{"compound": "Heusler ScAu₂Al", "method": "DFT (r2SCAN)", "density [g/cm³]": 11.01, "cohesive energy [eV/atom]": 4.35, "states at Fermi level [per eV per atom]": 0.442}
{"compound": "KAgZrSeS2", "space_group": "P21/m", "method": "DFT (r2SCAN)", "volume [Å³/atom]": 24.4}
{"compound": "Ni₃SnGe₂", "space_group": "P6/mmm, #191", "method": "DFT-LDA", "volume [Å³/atom]": 14.2}
{"compound": "GdCuGaGe₂₄Si₃₂P₅", "space_group": "P1, #1", "method": "DFT (r2SCAN)", "shear modulus [GPa]": 57, "Young's modulus [GPa]": 138}
{"compound": "HfGeO4", "space_group": "P21/c", "system": "(010) surface", "method": "DFT (r2SCAN)", "ionization energy [eV]": 7.74}
{"compound": "KCd₂AlO₄", "space_group": "I4̄2m, #121", "method": "DFT (r2SCAN)", "density [g/cm³]": 5.10, "energy above competing phases [meV/atom]": 72, "cohesive energy [eV/atom]": 4.20}
{"compound": "SrAl2O4", "space_group": "P21", "method": "hybrid DFT (HSE06)", "theoretical least direct gap [eV]": 6.10, "expt.": "band gap = 6.5 eV"}
{"compound": "Sb₇Te (101̄2) surface", "space_group": "P3m1, #156", "method": "r²SCAN+rVV10", "surface energy [J/m2]": 0.25}
{"compound": "Ag2HgSnTe2S2", "space_group": "C2", "system": "interstitial H", "method": "r²SCAN+rVV10, against HSE06's band edges", "formation energy of interstitial H⁺ at the valence-band top [eV]": 0.57}
{"compound": "NiPt₄", "space_group": "C2/m, #12", "method": "DFT (r2SCAN)", "net moment [μB/atom]": 0.00}
{"compound": "Ta₄Rh₃", "space_group": "P6/mmm, #191", "method": "DFT (r2SCAN)", "energy of formation [eV/atom]": -0.41}
{"compound": "Zn₃SnPN₅", "space_group": "P2₁, #4", "method": "hybrid DFT (HSE06)", "theoretical band gap [eV]": 2.82}
{"compound": "Ba₂CaSnTe₄", "space_group": "P2/m, #10", "system": "hydrogen at an interstitial site", "method": "the study of a defect (r²SCAN, against HSE06's band edges)", "defect's formation energy in mid-gap, under the growth that favours it [eV]": 1.49}
{"compound": "CuZn₂AlTe₄", "space_group": "I4̄2m, #121", "method": "DFT (r2SCAN)", "density [g/cm³]": 5.43, "energy above competing phases [meV/atom]": 0, "cohesive energy [eV/atom]": 2.94}
{"compound": "HgCrO4", "space_group": "I41/amd", "method": "r²SCAN+U", "energy of formation [eV/atom]": -1.20}
{"compound": "Au4Ge3P5", "space_group": "P1", "method": "DFT (r2SCAN)", "volume [Å³/atom]": 19.7}